Computed values

1. monoclinic Ag1 O4 Ru1 (C2/c), neutral vacancy on the Ru sublattice, 24-atom cell, from the pure elements: r2SCAN meta-GGA (remark: doubtful: it includes the strain energy of another functional's geometry) formation energy 10.3 eV
2. orthorhombic Mg1 S1 Te3 Zn3 (Amm2), neutral vacancy on the Mg sublattice, 32-atom cell: r2SCAN+D3(BJ)-ATM (remark: doubtful: the moment doesn't fit the electron count, so bands are partly filled on this k-mesh) total magnetic moment per cell 1.892 μB, largest local spin magnetic moment μ_spin 0.250 μB
3. monoclinic Al5 As6 Ga2 In1 P2 (Cm): r2SCAN meta-GGA ρ_calc 4.090 g/cm^3, average distance from each atom to its closest neighbor 2.431 angstrom, lattice parameter a 27.24 angstrom, b-axis lattice constant 4.004 angstrom, lattice parameter c 6.934 angstrom, cell angle beta (conventional cell) 104.7 degrees
4. FePt2 (P63/mmc), (11-20) surface, 8.6 Å film: r2SCAN meta-GGA calculated band gap 0.0 eV
5. monoclinic La1 O7 Si2 Y1 (C2): DFT (PBEsol) bulk modulus 128 GPa
6. orthorhombic C1 Hf2 Zn1 (Cmcm): r2SCAN meta-GGA cell volume per atom 16 A^3/atom
7. HfTi3Rh4Si4 (Pm): r2SCAN meta-GGA D(E) averaged from about 0.4 eV below to about 0.4 eV above E_F 0.666 states/eV per atom, G_H 101.0 GPa, E_VRH 259.6 GPa, enthalpy of mixing ΔH_mix from the Pnma end members TiRhSi and HfRhSi 3.655 meV atom⁻¹, isotropic Poisson ratio (VRH) 0.285, polycrystalline longitudinal elastic wave velocity v_l 6.490 km/s
8. rhombohedral N1 Sc2 Y1 (11-20) surface (R-3m), 9.7 Å film: r2SCAN meta-GGA D(E) averaged from about 0.2 eV below to about 0.2 eV above E_F 1.002 states/eV per atom
9. ZrCuGa (Pnma), (010) surface, 6.2 Å film: DFT-LDA (remark: doubtful: it includes the strain energy of another functional's geometry) E_surf 2.1 J/m²
10. Cl1 Hg1 Tl1, slab cut parallel to the (100) plane, about 9 Å thick (on the ordered crystal's own axes), with I for the outermost Cl: DFT (PBEsol) E_vac − E_VBM 5.1 eV
11. orthorhombic Al3 Ga4 P7 (Imm2), neutral vacancy on the Al sublattice (site 2 of 2), 28-atom cell: DFT (PBEsol) (remark: doubtful: the moment doesn't fit the electron count, so bands are partly filled on this k-mesh) calculated largest gap near E_F 0.880 eV, calculated occupied-unoccupied gap 0.000 eV
12. orthorhombic AgCNS (Pnnm): PBEsol+D3 calculated largest gap near E_F 2.467 eV, calculated occupied-unoccupied gap 2.467 eV [experiment: AgCNS (C2/c): band gap = 3.4 eV (powder, nanostructure, diffuse reflectance)]
13. monoclinic Al1 Au2 Sr2 (C2/m): WC D(E) averaged from about 0.4 eV below to about 0.4 eV above E_F 0.634 states/eV per atom
14. monoclinic Bi2 La4 Sb2 Sc1 Zr3 (C2): PET-OMat-S (machine-learned potential) cell volume per atom 29 A^3/atom
15. TiPd4 (I4/m), (001) surface, 7.7 Å film: HSE06 hybrid DFT electron work function 4.6 eV
16. zinc-blende Si0.5Ge0.5 (F-43m), substitutional Ni impurity at the Si site, 1 in 27: r2SCAN meta-GGA (remark: doubtful) energy of substitution 1.0 eV